Computed values

Compound, Space group, System, Functional, Calculated band gap [eV], measured
Cs2O, -, "(11-20) film, about 8 Å thick", PBE, 0.6, -
PbTl₂GeTe₂, R3m, "ultrathin sheet, 1 layer thick", LDA, 0.0, -
sodium lutetium oxide (NaLuO₂), I4₁/amd, "(001)-oriented surface, slab thickness = 7.5 Å", PBE0@PBE, 5.1, -
WMoS4, Cm, "sheet, 1 layer", LDA, 1.9, "WMoS4 (alloy, P63/mmc): optical gap 1.87 eV (1 layer, reflectance contrast at room temperature)"